First-principles data

Formula	Symmetry	Case	Method	Remark	Result	lab value
Al1 B1 In2 P4	Amm2	-	DFT (PBEsol)	-	E_form -0.11 eV/atom	-
Ag2 Al1 La1	R-3m	-	SCAN+rVV10	-	cell volume per atom 22.5 Å³ per atom	-
zinc-blende GaN	F-43m	-	HSE06 hybrid DFT	-	theoretical Eg (direct) 3.003 eV	band gap 3.3 eV (cubic)
Al2 Ni3 Pd1 Zr2	P3m1	-	EAM (force field)	-	min. optical phonon freq. at Γ (imag. as negative) 82.82 cm^-1	-
Al1 P1 S4	I-4	-	OFR2	-	conduction-band effective mass 0.77 mₑ	-
O3 Te1	Pnna	-	DD-RSH-CAM	-	theoretical band gap Eg 4.84 eV	O3 Te1 (VF3-type rhombohedral (phase I, beta-O3 Te1), R-3c): band gap 3.25 eV (powder)
Ba1 S3 Zr1	Cmmm	-	DFT (PBEsol)	-	cell volume per atom 24.6 Å³ per atom	-
Ba2 Lu1 O6 P1	Fm-3m	+1.6% biaxial strain parallel to (001)	HSE06 hybrid DFT	without LO-TO splitting	highest Γ-point phonon frequency 764 cm^-1	-
C1 Sn1 Zr2	R-3m	lattice fixed to that of Ti2CSn	r2SCAN meta-GGA	-	density of electronic states g(E) within roughly 0.2 eV on either side of the Fermi level 0.359 states/eV per atom; average Fermi velocity 5.674 10⁵ m/s; ħω_p (directional average) 5.168 eV; ωp (basal plane) 5.525 eV; ħω_p,c 4.369 eV; ⟨ρλ⟩ (orientational average) 13.51 10⁻¹⁶ Ω m²	-
B4 Ca1 Y1	P6/mmm	-	r2SCAN meta-GGA	-	theoretical band gap Eg 0.00 eV	-
Hf1 S4 Sn1	P-3m1	-	PBEsol on HSE06 bands+SOC	-	μn (directional avg., T = 300 K) 54.42 cm²/(V s); electron mobility in the ab plane at 300 K 63.95 cm²/(V s); electron mobility (∥ c, 300 K) 35.37 cm²/(V s); electron mobility at 300 K averaged over directions in the strained plane 63.95 cm²/(V s); electron drift mobility at 300 K, perpendicular to the strain plane 35.37 cm²/(V s); hole mobility μh at 300 K (averaged over directions) 19.00 cm²/(V s)	-
F6 Ni1 Tl1	R-3	-	AM05	-	density of electronic states g(E) within roughly 0.2 eV on either side of the Fermi level 0.401 states/eV per atom; spin polarization near the Fermi level 99.81 %; highest spin moment of any atom 0.737 Bohr magnetons	-
ordered Cd0.25Hg0.75S0.75Se0.25	R3m	-	SevenNet-0 (machine-learned potential)	-	Hill-averaged shear modulus GH 12.20 GPa; Hill-averaged Young's modulus 33.68 GPa; elastic stiffness constant C11 67.33 GPa; elastic stiffness constant C12 38.30 GPa; elastic stiffness constant C13 34.28 GPa; elastic stiffness constant C33 72.23 GPa	-
La1 Na1 Te2	R-3m	-	r2SCAN meta-GGA	-	average κL at 300 K 1.877 W/m-K; phonon thermal conductivity perpendicular to the c-axis at 300 K 2.362 W/m-K; c-axis phonon thermal conductivity κph at T = 300 K 0.907 W/m-K; mean phonon thermal conductivity κph at 300 K, excluding phonon-isotope scattering 1.897 W/m-K	-
Ca1 Cu1 Mg1	P4/nmm	-	r2SCAN meta-GGA	-	300 K lattice-scattering resistivity in the basal plane 7.295 uOhm cm; 300 K lattice-scattering resistivity along c 15.69 uOhm cm; EPC constant λ 0.256; electronic mean free path ℓ at 300 K 13.82 nm	-
W3Zn2CdGa6	Fmmm	-	HSE06 hybrid DFT	-	cell volume per atom 15.2 Å³ per atom	-
Mo1 N6 Ti5	P4/mmm	-	PET-OMat-S (machine-learned potential)	without LO-TO splitting	highest Γ-point phonon frequency 566 cm^-1	-
Cd1 Pb3 S2 Se2	R3m	-	DFT (PBEsol)	-	direction-averaged hole mass mh (harmonic mean) 0.244 mₑ; Hill-averaged shear modulus GH 24.70 GPa; Hill-averaged Young's modulus 65.35 GPa; elastic stiffness constant C11 90.23 GPa; elastic stiffness constant C12 46.34 GPa	-
ordered Mg0.75Cd0.25Se	P-43m	-	r2SCAN meta-GGA	-	bulk elastic modulus 51 GPa	-
La2 O6 Pt1 Zn1	R-3	-	r2SCAN meta-GGA	-	conduction-band effective mass 1.20 mₑ	-
CuAgCdSnS2Te2	C2	-	r2SCAN meta-GGA	without LO-TO splitting	highest Γ-point phonon frequency 293 cm^-1	-
CuAl5	P4/mmm	-	r²SCAN+rVV10	-	ħω_p (directional average) 9.921 eV; ωp (basal plane) 10.33 eV; ħω_p,c 9.059 eV; ⟨ρλ⟩ (orientational average) 6.576 10⁻¹⁶ Ω m²; ρ0λ within the basal plane 6.232 10⁻¹⁶ Ω m²; ρλ figure of merit for c-axis transport 7.394 10⁻¹⁶ Ω m²	-
C2 Ga1 Ni1 W4	P-6m2	-	MS1	-	cell volume per atom 12.8 Å³ per atom	-
Fr2LuAgBr6	Fm-3m	-0.75% uniaxial strain along [110]	PET-MAD-S 1.6 (machine-learned potential)	-	cell volume per atom 35.1 Å³ per atom	-
CdHgZn4Se2Te4	P2	-	PET-OMat-S (machine-learned potential)	-	highest Γ-point phonon frequency of the simulation cell 191.6 cm^-1	-
NbNi2Si2	P4/mbm	-	r2SCAN meta-GGA	-	resistivity ρ at 300 K 34.8 uOhm cm	-
Ca6 In3 Ni2 Pd1	Cmmm	-	DFT-LDA	doubtful: it includes the strain energy of another functional's geometry	ΔH_mix relative to Ca2PdIn (P4/mmm) and Ca2NiIn (P4/mmm) 2.491 meV/atom	-
ordered K0.5Li1.5O	Pn-3m	-	r2SCAN meta-GGA	-	cell volume per atom 12.9 Å³ per atom	-
Hf1 N2 Sc1	R-3m	-	DFT (PBEsol)	-	density of electronic states g(E) within roughly 0.2 eV on either side of the Fermi level 0.221 states/eV per atom; average Fermi velocity 8.736 10⁵ m/s; Hill-averaged shear modulus GH 184.0 GPa; Hill-averaged Young's modulus 441.4 GPa; ħω_p (directional average) 6.798 eV; ωp (basal plane) 6.790 eV	-
Sc2AuGa3	P3m1	-	DFT (PBEsol)	-	cell volume per atom 17.8 Å³ per atom	-
ordered HgS0.25Se0.75	Pm	-	WC	doubtful: it includes the strain energy of another functional's geometry	E_form -0.21 eV/atom	-
Ba1 Cu2 Sn1	R-3m	lattice fixed to that of BaAu2Sn	rev-vdW-DF2	-	density of electronic states g(E) within roughly 0.2 eV on either side of the Fermi level 0.345 states/eV per atom; average Fermi velocity 6.304 10⁵ m/s	-